First-principles data

formula, symmetry, case, functional, result, experiment
C22H10Cl4N2, "P-1, no. 2", at p = 6 GPa, HSE06+D3, computed band gap 1.95 eV, -
Fe2Co3Ge, "P-3m1, no. 164", -, PBEsol, energy of formation -0.14 eV/atom, -
Al6O, R-3m, -, PBEsol, energy of formation -0.40 eV/atom, -
LaSeBr, "Pnma, no. 62", in the LaSeCl lattice, PBEsol, computed band gap 0.84 eV, -
Ag4Pt4Bi, "I4/mmm, no. 139", -, PBEsol, energy of formation 0.04 eV/atom, -
Si2H7NS, "Cc, no. 9", under biaxial strain of +0.75% in the (001) plane, r2SCAN+rVV10, longest distance from N to its first shell of neighbours 1.048 Å; strain normal to the (001) plane -0.209 %, -
carbon dioxide, "Pbcn, no. 60", -, HSE06+D3, volume 15.8 Å³/atom, "CO2 (Pa-3): volume 14.82 Å³/atom (150 K, diffraction)"
CsCuC2, "P42/mmc, no. 131", -, r²SCAN, volume 28.0 Å³/atom, -
Y3CoZn2, "P4/mmm, no. 123", at p = 3 GPa, LDA, largest spin moment on one atom 0.123 μB, -
In3Al3P4As2, "P3m1, no. 156", -, r2SCANh, computed band gap 1.87 eV, -
TiNi2Si6, "P-3m1, no. 164", -, PET-OMat-S (machine-learned potential), energy of formation -0.34 eV/atom, -
palladium(II) selenide, "P63/mmc, no. 194", -, HSE06, density of states within about 0.2 eV of the Fermi level 0.273 states/eV per atom; mean Fermi velocity 5.815 10⁵ m/s, -